First-principles data

We ran LDA on PtFe3 in R-3m, no. 166 and found that its average DOS within approximately ±0.2 eV of the Fermi level is 1.147 states/eV per atom, its ⟨vF⟩ is 2.536 10⁵ m/s, its spin polarization P close to the Fermi level is -55.38 % and its maximum local spin moment is 2.677 μB. In the lab, PtFe3 (Pm-3m) shows an ordered moment of 2.7 μB (for Fe). When rock-salt InN in Fm-3m, no. 225 (biaxially strained by -2.4% in the (110) plane, cell otherwise fixed) is calculated with GGA-PBEsol, the energy difference ΔE with respect to the unstrained lattice is 20.75 meV per atom and the average in-plane stress (tensile positive) is -11.71 GPa. When Lu3AlN in Pm-3m, no. 221 is calculated with GGA-PBEsol, the theoretical band gap is 0.00 eV. When In4AlGaN6 in Pm, no. 6 ([100] axis strained uniaxially by +2%) is calculated with PET-OMat-S (machine-learned potential) (remark: without LO-TO splitting), the highest optical phonon frequency at Γ is 644 cm-1.